Computed values

CeB6 (space group Pm-3m), (111) surface, 7.1 Å film | DFT-LDA | largest on-site spin moment 0.430 μ_B
Ge11Si (space group P3m1), neutral Ge vacancy (site 6 of 11), 48-atom cell | PBE0 | largest on-site spin moment 0.000 μ_B
Ag, (111) film, about 7 Å thick, with Co for the outermost Ag | GGA-PBEsol | largest on-site spin moment 2.050 μ_B
MnSbSe2I (space group C2/m) | r²SCAN | largest on-site spin moment 4.450 μ_B
chromium difluoride (CrF₂) (space group P2₁/c, No. 14), (010) surface plane, 6.9 Å thick film | PBE+U | largest on-site spin moment 3.840 μ_B
aluminium phosphate (AlPO₄) (space group I-4, No. 82), neutral missing P atom (v(P)), 48-atom simulation cell, -1% equibiaxial strain parallel to (001) | GGA-PBEsol (remark: doubtful) | largest on-site spin moment 1.031 μ_B
lithium vanadium aluminum oxide (Li₂VAlO₄) (space group Pmmn, No. 59) | PBE+U | largest on-site spin moment 1.862 μ_B
chromium rhenium oxide (CrReO₄) (space group P-43m, No. 215) | r2SCAN+rVV10 | largest on-site spin moment 3.231 μ_B [measured: CrReO4 (C2/m): ordered moment = 1.91 μB (for Cr, 2 K, neutron powder diffraction)]